First-principles data

## BaSiN2 in #64
r²SCAN results
theoretical direct band gap: 3.57 eV
expt.: band gap = 4.1 eV (powder, diffuse reflectance)